formula; symmetry; system; method; remark; result; lab value
bismuthinite (Bi2S3); -; -; HSE06@PBE; -; theoretical energy band gap 1.77 eV; band gap 1.3 eV (direct)
ScAlO3; Cm; on the lattice of ScGaO3; GGA-PBE; doubtful; hole eff. mass (directional harmonic avg.) 2.109 m_0; -
ordered GeSe0.5Te0.5; -; 2D sheet, +1% in-plane uniaxial strain perpendicular to the shortest lattice vector; DFT-LDA; -; theoretical smallest direct gap 0.719 eV; -
alpha-LiAlO2; -; -; r2SCAN+D3(BJ); -; atomic volume 8.0 A^3/atom; LiAlO2 (P41212): volume 10.43 Å³/atom (345 K, diffraction)
Ti4NbN5; R-3m; +1.6% uniaxial strain along [0001]; WC; -; average DOS within approximately ±0.2 eV of the Fermi level 0.416 states/eV per atom; -
marcasite-type RuAs2; -; +0.8% isotropic strain within the (001) plane; GGA-PBEsol; -; "length of lattice vector a 5.475 Å; lattice parameter b 6.220 Å; lattice parameter c 2.954 Å; ρ 8.283 g/cm^3; average nearest-neighbour interatomic distance 2.452 Å; minimum distance from As to its nearest neighbors 2.452 Å"; "RuAs2 (Pnnm): a = 5.41, b = 6.17 Å (on the paper's own axes); unstrained RuAs2 (marcasite, Pnnm): density 8.25 g/cm³ (from X-ray cell)"
In2GaAs3; P3m1, no. 156; -; GGA-PBEsol; -; atomic volume 26.4 A^3/atom; -
cubic ZrO2; Fm-3m, no. 225; at 6 gigapascals; GGA-PBE; -; "length of lattice vector a 5.075 Å; ρ 6.262 g/cm^3; average nearest-neighbour interatomic distance 2.197 Å"; "ZrO2 (cubic, Fm-3m) at ambient pressure: density 5.89 g/cm³ (single crystal, synthetic gem cubic zirconia); ZrO2 (fluorite, Fm-3m) at ambient pressure: a = 5.08 Å"
BiO2; P42/mnm; -; WC; -; average DOS within approximately ±0.2 eV of the Fermi level 0.382 states/eV per atom; -
Au5HCl4; I4/mmm, no. 139; -; DFT-LDA; doubtful: it relaxed to a cell whose proportions differ from the given one's by over 8%; atomic volume 20.8 A^3/atom; -
Ag2CoSi2O6; Fdd2, no. 43; -; PBE+U; -; net spin moment 0.27 μB per atom; -
GaSbBr6; -; 2D sheet, +3% in-plane biaxial strain; GGA-PBE; -; "average nearest-neighbour interatomic distance 2.629 Å; thickness between the outermost atoms 3.032 Å; minimum distance from Br to its nearest neighbors 2.595 Å; longest Br bond length in the first coordination shell 2.867 Å"; -
cubic PbTiO3; Pm-3m, no. 221; -; GGA-PBEsol; -; atomic volume 12.1 A^3/atom; PbTiO3 (P4mm): volume 12.62 Å³/atom (298 K, diffraction)
Cd2AsI; P3m1, no. 156; [0001]–[1-100] shear strain: +4.5%; PBE+D3(BJ); -; "strain-induced change in total energy 0.298 meV atom⁻¹; shearing stress (τ) 0.058 GPa"; -
AlN; -; -; GGA-PBEsol; -; theoretical smallest direct gap 4.041 eV; band gap 6.0 eV (direct)
KBa4Sb3O; I4/mcm, no. 140; ε = +2% along [001], all other strain components zero; GGA-PBE; -; theoretical energy band gap 1.00 eV; -
Pb2HfTiO6; P4mm, no. 99; starting from the monoclinic Cm structure; GGA-PBE; -; energy difference ΔE with respect to the P4mm phase 0.00 meV atom⁻¹; -
Li3TaO4; I4/mmm, no. 139; -; GGA-PBEsol; -; theoretical smallest direct gap 1.644 eV; Li3TaO4 (alloy, Fm-3m): smallest direct gap 4.95 eV (diffuse reflectance)
LaCuOTe; P4/nmm, no. 129; -; r²SCAN; -; atomic volume 20.4 A^3/atom; -
TaNb5Bi6; Cm; -; GGA-PBEsol; -; theoretical energy band gap 0.00 eV; -
Zr3Se5S; -; 2D sheet; HSE03; -; theoretical energy band gap 1.14 eV; -
antifluorite Na2Se; -; uniaxially strained by -2% along [001]; GGA-PBE; -; "ρ 2.623 g/cm^3; average nearest-neighbour interatomic distance 2.951 Å; minimum distance from Se to its nearest neighbors 2.951 Å; longest Se bond length in the first coordination shell 2.951 Å; ⟨ε⊥⟩ 0.500 %"; unstrained Na2Se (C1, Fm-3m): density 2.625 g/cm³
PtSSe; C2/m, no. 12; +4.5% isotropic strain within the (010) plane; optB88-vdW; -; atomic volume 22.1 A^3/atom; -
Fe2CoGa; P4/mmm, no. 123; -; GGA-PBE; -; lowest q = 0 optical phonon frequency ν_opt (minus sign if imaginary) 160.3 cm⁻¹; -
Pb2ZrTaO6; P4/mmm, no. 123; -1.5% isotropic strain within the (001) plane; r²SCAN; -; strain perpendicular to the (001) plane 1.000 %; -
ScGaO3; P6_3/mmc, no. 194; -; r²SCAN; -; me* 0.39 m_0; -
ordered Ga0.5Al0.5Sb; R3m, no. 160; -; vdW-DF-C09; -; B0 53 GPa; -
Ti3Co2NiSi3; Amm2, no. 38; +2.25% isotropic strain within the (001) plane; SevenNet-l3i5 (machine-learned potential); -; atomic volume 13.3 A^3/atom; -
beta′-AgZn; Pm-3m; -; DFT-LDA; -; "average DOS within approximately ±0.2 eV of the Fermi level 0.243 states/eV per atom; mean Fermi velocity ⟨vF⟩ 14.17 10⁵ m/s"; -
Ni3CuAl4; P4/mmm, no. 123; uniaxially strained by -1.5% along [001]; GGA-PBEsol; -; "average DOS within approximately ±0.2 eV of the Fermi level 0.312 states/eV per atom; strain-induced change in total energy 1.473 meV atom⁻¹; uniaxial stress (tension positive) -2.059 GPa"; -
GeSe2; -; 2D sheet, +0.8% in-plane biaxial strain; HSE; -; theoretical smallest direct gap 1.134 eV; -
GaSc2BN4; Pm, no. 6; -; r²SCAN; -; hole eff. mass (directional harmonic avg.) 1.085 m_0; -